| crystal | space group | case | experiment | functional | remark | result |
|---|---|---|---|---|---|---|
| trigonal Sn₂ZrS₃Se₃ | P3m1, #156 | uniaxial [112̄0] strain of +1.5% | - | evGW0@r²SCAN | - | calculated E_g 1.4 eV |
| rhombohedral In₇P₂As₃Sb₂ | R3m, #160 | -2.25% uniaxial deformation along [11̄00], cell otherwise fixed | - | PET-OMat-S (machine-learned potential) | - | lowest q = 0 optical phonon frequency ν_opt (minus sign if imaginary) 21.11 cm-1 |
| cubic GaAl₃ | Pm3̄m, #221 | - | - | r²SCAN | - | density of electronic states g(E) within roughly 0.2 eV on either side of the Fermi level 0.361 states/eV per atom; avg. Fermi velocity v_F 12.83 10⁵ m/s; G_Hill 19.39 GPa; aggregate Young's modulus Y (VRH) 53.95 GPa; single-crystal elastic constant C11 100.0 GPa; single-crystal elastic constant C12 73.70 GPa |
| monoclinic HSbS₂ | C2/m, #12 | - | - | HSE06+D3(BJ) | - | calculated E_g 1.9 eV |
| tetragonal Sr₃AsFBr₂ | P4/mmm, #123 | - | - | GGA-PBEsol | - | Debye temperature from elastic constants 246.5 K |
| monoclinic Sn₃GaC₃N | Pm, #6 | - | - | LDA | doubtful: it includes the strain energy of another functional's geometry | E_f 0.5 eV per atom |
| Cd4Br3Cl5 | Pm | - | - | r²SCAN+D3(BJ) | - | frequency of the highest optical mode at Γ in the computed cell 229.5 cm-1; ΔH_mix relative to CdBr₂ (R3̄m) and CdCl₂ (R3̄m) 3.085 meV per atom |
| tetragonal Au₂VNb | P4/mmm, #123 | -1.5% equibiaxial strain in (110) | - | PET-OMat-S (machine-learned potential) | - | lowest q = 0 optical phonon frequency ν_opt (minus sign if imaginary) 73.58 cm-1 |
| orthorhombic Cd₃Pd | Fmmm, #69 | - | - | GGA-PBEsol | - | average volume per atom 18 A^3/atom |
| chalcopyrite TlAgSe₂ | - | -2.25% equibiaxial strain in (100) | unstrained TlAgSe2 (P-31m): volume = 28.01 Å³/atom (diffraction) | HSE06 | - | average volume per atom 29 A^3/atom |
| tetragonal ZnPtAgHf | I4̄m2, #119 | - | - | HSE06 | - | bulk modulus 152 GPa |
| tetragonal Ge₃S₂Se | P4/mmm, #123 | - | - | GGA-PBEsol | - | average volume per atom 20 A^3/atom |
| NbSiAs | P4/nmm | -3% biaxial strain in the (110) plane | - | r²SCAN | - | strain along the (110) plane normal 1.258 % |
| tetragonal GeSi₃ | P4̄m2, #115 | at p = 0.5 GPa | - | GFN1-xTB (tight binding) | doubtful: the gap is so narrow that the bands may be crossed or inverted | calculated E_g 0.1 eV |
| InAl2N3 | I-4m2 | +0.5% biaxial strain in the (001) plane | - | PBEsol on HSE06 bands with spin–orbit coupling | - | direction-averaged μ_e at 300 K 783.1 cm2/V·s; average electron mobility μ_e parallel to the strain plane at 300 K 743.9 cm2/V·s; μ_e,⊥(300 K) along the strain-plane normal 861.6 cm2/V·s; hole mobility at 300 K averaged over x, y and z 21.96 cm2/V·s; average μ_h in the strain plane at 300 K 22.73 cm2/V·s; mobility of holes along the normal to the strained plane at T = 300 K 20.44 cm2/V·s |
| Sc3Ru3BP2 | P-62m | - | - | GGA-PBEsol | without LO-TO splitting | highest-frequency Γ mode without LO–TO splitting 475 cm-1 |
| hexagonal strontium disilicide (SrSi₂) | P6₃/mmc, #194 | - | SrSi2 (P4332): volume = 23.26 Å³/atom (diffraction) | GGA-PBEsol | - | average volume per atom 22 A^3/atom |
| hexagonal Cu₆ZnSi | P6̄m2, #187 | - | - | GGA-PBEsol | - | bulk modulus 162 GPa |
| hexagonal Al₃Pt₂Y | P6/mmm, #191 | - | - | PET-OMAD-S (machine-learned potential) | without LO-TO splitting | highest-frequency Γ mode without LO–TO splitting 463 cm-1 |
| LuScV2O8 | I-4m2 | - | - | PET-OMAD-S+D3(BJ) (machine-learned potential) | - | G_Hill 54.57 GPa; aggregate Young's modulus Y (VRH) 146.6 GPa; frequency of the highest optical mode at Γ in the computed cell 902.8 cm-1; ΔH_mix relative to ScVO₄ (I41/amd) and LuVO₄ (I41/amd) 6.653 meV per atom; Poisson's ratio (Voigt–Reuss–Hill average) 0.343; polycrystalline longitudinal elastic wave velocity v_l 6.633 km/s |
| monoclinic AlGaBNAs₂ | Cm, #8 | - | - | WC | - | calculated E_g 0.0 eV |
| orthorhombic indium niobate (InNbO₄) | Cmmm, #65 | - | - | G0W0+BSE | - | electron–hole binding energy of the lowest direct excitonic state 0.526 eV; index of refraction at 589 nm (excitons included) 2.326 |
| hexagonal RuRhTa | P6₃/mmc, #194 | - | - | HSE06 | - | single-crystal elastic constant C33 520.0 GPa; single-crystal elastic constant C44 58.04 GPa; Poisson's ratio (Voigt–Reuss–Hill average) 0.342; polycrystalline longitudinal elastic wave velocity v_l 5.378 km/s; transverse sound velocity v_t of the polycrystalline aggregate 2.638 km/s; Debye temperature from elastic constants 358.6 K |
| orthorhombic W₃VCN₃ | Amm2, #38 | - | - | r²SCAN+SOC | - | E_f -0.5 eV per atom |
| monoclinic GaIn₃P₃As | Pm, #6 | under biaxial strain of -2.25% in the (001) plane, other dimensions fixed | - | r²SCAN | without LO-TO splitting | highest-frequency Γ mode without LO–TO splitting 367 cm-1 |
| rhombohedral Cd₃MgSeS₃ | R3m, #160 | - | - | GGA-PBEsol | - | bulk modulus 58 GPa |
| trigonal GaIn₂La₃ | P3̄m1, #164 | - | - | HSE06 | - | lowest q = 0 optical phonon frequency ν_opt (minus sign if imaginary) 62.22 cm-1 |
| orthorhombic Cu₄CdCaO₆ | Pmm2, #25 | -3% equibiaxial strain in (100) | - | r²SCAN+SOC | - | density of electronic states g(E) within roughly 0.4 eV on either side of the Fermi level 0.286 states/eV per atom; strain energy E_s 7.756 meV per atom; avg. in-plane stress (+ = tension) -3.570 GPa |
| Sc2S2BrI | Pmm2 | - | - | PET-OMat-S+D3(BJ) (machine-learned potential) | - | E_f -2.0 eV per atom |
| orthorhombic SiSSe | Ima2, #46 | - | - | HSE06+BSE | - | electron–hole binding energy of the lowest direct excitonic state 0.778 eV; index of refraction at 589 nm (excitons included) 2.336 |
| Hg2PdCu3 | P-3m1 | - | - | r²SCAN+SOC | - | density of electronic states g(E) within roughly 0.2 eV on either side of the Fermi level 0.311 states/eV per atom |
| NaAgCaPbCl6 | R3 | - | - | vdW-DF3-opt1 | - | m_e* 1.27 m_e |